* GaSe (P63/mmc), (10-10) surface, 6.5 Å film: DFT-PBE specific surface energy 0.27 J/m²
* W2MoN3 (P3m1), Zr substituting for W (site 1 of 4), 6.25% Zr: DFT-PBE unit cell dimension a 2.959 Å, c 19.00 Å, mean dopant–neighbour distance over the 4 closest atoms 2.195 Å, atomic volume change ΔΩ/Ω_0 1.279 %
* Nb3CN2(11-20) surface (P-6m2, hexagonal), 9.0 Å slab: DFT-PBE N(E) within ~0.2 eV of E_F 0.519 states/eV per atom
* Sb3GaSeS3Te2 (Cm, monoclinic), 2D sheet, 2L: r2SCAN+D3(BJ) mean distance to the closest neighbouring atom 2.623 Å, z_max − z_min of the atomic positions 15.97 Å, average layer-to-layer distance 9.421 Å
* LaAl2Ge2 (P-3m1): MACE-MPA-0 (machine-learned potential) atomic volume 22.7 Å³/atom [measured: volume = 22.43 Å³/atom (diffraction)]
* SnSSe (C2/m), sheet, 2 layers: HSE06@PBE ionization potential (IP) 6.55 eV
* PtCu(100) surface (C2/m, monoclinic), 6.6 Å slab: DFT-PBEsol work function φ 4.77 eV
* AuGaTe2(11-20) surface (R3m, rhombohedral), 4.4 Å slab: DFT-PBEsol electron affinity 3.91 eV
* CsCl-type PdAl(110) surface, 6.5 Å slab: RPBE work function φ 4.59 eV
* B3P2Sb (P3m1, trigonal), neutral P vacancy (site 1 of 2), simulation box of 24 atoms: DFT (LDA) total spin moment m_s of the cell 1 Bohr magnetons, largest on-site spin moment 0.124 Bohr magnetons
* Hf2Ti5N7 (P-1, triclinic), Bi on the Ti site (site 3 of 3), site fraction 1/10: DFT-PBEsol ΔE_sub 8.25 eV
* Mg4SnGeSi2N8 (P1, triclinic): rev-vdW-DF2 (remark: doubtful: it includes the strain energy of another functional's geometry) alloy formation enthalpy from the P21 parent compounds Mg2GeSiN4 and Mg2SnSiN4 5.251 meV per atom
* CaMgH4 (P21/m, monoclinic), neutral H vacancy (site 3 of 4), simulation box of 24 atoms: PBE0@PBE calculated energy of the lowest unoccupied state relative to the highest occupied state 1.788 eV, total spin moment m_s of the cell 1 Bohr magnetons, largest on-site spin moment 0.056 Bohr magnetons
* Si2GeN4 (P21/m, monoclinic): PET-OMAD-S (machine-learned potential) formation energy -0.90 eV per atom
* Mg2SnGeO6 (R3, rhombohedral), Sb on the Mg site (site 2 of 2), site fraction 1/8: PBE+D3(BJ) calculated widest band gap in the vicinity of the Fermi level 1.863 eV, calculated energy of the lowest unoccupied state relative to the highest occupied state 0.000 eV
* PdPtTe2(11-20) surface (R3m, rhombohedral), 8.0 Å slab: revPBE work function φ 4.67 eV